crystal	symmetry	system	functional	remark	magnetization M [μ_B/atom]	experiment
orthorhombic Ca2NiF6	Cmce, No. 64	-	PBE+U	-	0.22	-
trigonal TiCrN2	P3m1, No. 156	-1.5% strain applied along the [0001] axis	vdW-DF-cx	-	0.54	-
cubic manganese ditelluride	Pa-3, No. 205	-	PBEsol	-	1.07	-
orthorhombic lithium iron(II) arsenate	Pnma, No. 62	constrained to the LiFePO4 lattice	LDA	-	0.57	-
orthorhombic Ni3Co3Sn2	Pmm2, No. 25	-	PBEsol	-	0.42	-
CaCu5-type LaCo5	-	-	r2SCAN	-	1.28	saturation moment per atom = 1.18 μB (CaCu5 type)
Nb2VCN2	P-3m1	-	LDA	-	0.00	-
manganese thiophosphate	-	ultrathin sheet, constrained to the MnPSe3 lattice	LDA	-	0.90	-
tetragonal FeBrCl	P4/nmm, No. 129	-	WC	-	1.33	-
rhombohedral CuFeC2O6	R-3, No. 148	(0001)-plane biaxial strain: -2.25%	r2SCAN	-	0.10	-
Fe3Sn	Fm-3m	-	PBE	-	1.65	Fe3Sn (P63/mmc): saturation moment per atom = 1.7 μB (single crystal, 2 K, SQUID magnetometry)
monoclinic Mn3Co2Ni7	P2/m, No. 10	(001)-plane biaxial strain: +1.6%	WC	-	1.14	-
tetragonal Fe5Pt3Ni2	P4/mmm, No. 123	(100)-plane biaxial strain: -3%	PBEsol	-	1.58	-
triclinic CoZnO2	P1, No. 1	-	PBE	-	0.00	-
CoPtNi	P3m1	-	PBE	-	0.92	-
MnCoSb2As2	Pm	at 8 GPa	PBEsol	-	0.12	-
tetragonal Sr2HfRuO6	I4/m, No. 87	-	vdW-DF	-	0.20	-
orthorhombic yttrium orthochromite	-	-	HSE06	not the ground state	0.60	-
CuCo2Ni	P3m1	on the lattice of IrCo2Ni	PBE	-	0.97	-
cubic FeCoPt2	Fm-3m, No. 225	-	PBEsol	not the ground state; doubtful	1.39	-
rhombohedral Mo6NiS8	R-3, No. 148	under 8 GPa pressure	PBEsol	-	0.00	-
B2 PdMn	Pm-3m	+3% biaxial strain in the (110) plane	PBEsol	-	0.00	-
CrSnS4	Cmmm	-	PBE	-	0.35	-
monoclinic MnSbO3	C2/c, No. 15	antiferromagnetic order between adjacent (100) planes	PBEsol+U	-	0.00	-